We ran optB88-vdW on a substitutional Na impurity at the Nb site in A15 triniobium germanide (Pm-3n) (1 in 24) and found that its density of states within about 0.4 eV of the Fermi level is 0.946 states/eV per atom. When As<sub>4</sub>IrNi<sub>3</sub>Y<sub>2</sub> (P-4m2) is calculated with PBEsol+DMFT, the largest lasting moment of a d shell in the paramagnet is 0.150 μB and the largest instantaneous moment of a d shell is 0.999 μB. When a substitutional Ca impurity at the In site in L12 InPt<sub>3</sub> (1 in 8) is calculated with optB88-vdW (remark: doubtful: it includes the strain energy of another functional's geometry), the substitution energy is -1.47 eV. When Cu2ZnGeTeSe3 (P1) is calculated with PET-MAD-S 1.6 (machine-learned potential), the bulk modulus is 59 GPa. We ran HSEsol on an ultrathin sheet of germanium(II) sulfide (P3m1) (1 layer) and found that its calculated band gap is 3.20 eV. Experiment gives GeS (Pnma) a band gap of 1.6 eV (nanostructure, 60 layers, absorption edge). We ran r²SCAN on the (100) surface of SrMg2O3 (Immm) (5.0 Å film) and found that its electron affinity is 2.18 eV. We ran r²SCAN on V4AlGa (Cmmm) and found that its density is 5.991 g/cm³, its mean distance to the nearest neighbour is 2.565 Å, its mean distance from Ga to its 10 nearest neighbours is 2.703 Å and its mean distance from Al to its 10 nearest neighbours is 2.702 Å. When CrGeO<sub>4</sub>(1 1 0) (I4<sub>1</sub>md) (4.4 Å film) is calculated with HSEsol, the net magnetic moment is 0.33 μB per atom. We ran PBEsol on Ba2Ag2Al2Ga3Sn (C2) and found that its formation energy is -0.39 eV per atom. We ran LDA on SZn<sub>2</sub>Zr<sub>4</sub> (C2/m) (remark: doubtful: it includes the strain energy of another functional's geometry) and found that its formation energy is -0.70 eV per atom. We ran r²SCAN+SOC on a substitutional Ag impurity at the Sn site in cubic niobium stannide (1 in 8) and found that its substitution energy is 2.02 eV. When a substitutional Cd impurity at the Nb site in cubic double perovskite strontium aluminum niobate (1 in 4) is calculated with MS-PBEl, the net spin moment of the cell is 3 μB and the largest spin moment on one atom is 0.263 μB. We ran HSE06 on a substitutional Ca impurity at the Cu site (site 1 of 2) in AsCu<sub>3</sub>Se<sub>4</sub> (I-42m) (1 in 12) (remark: doubtful: it includes the strain energy of another functional's geometry) and found that its substitution energy is -2.35 eV. When the (11-20) surface of Ca4N2ClI (R-3m) (5.5 Å film) is calculated with r²SCAN, the calculated smallest direct gap is 0.936 eV. We ran r²SCAN on CoFe<sub>6</sub> (I4/mmm) and found that its lattice constant a is 2.843 Å, its lattice constant c is 20.08 Å, its density is 8.062 g/cm³, its mean distance to the nearest neighbour is 2.460 Å and its mean distance from Fe to its 8 nearest neighbours is 2.473 Å. We ran DD-PBE0 on Cs2GeAs2 (Ibam) and found that its calculated widest gap near the Fermi level is 1.843 eV and its calculated gap between filled and empty levels is 1.843 eV.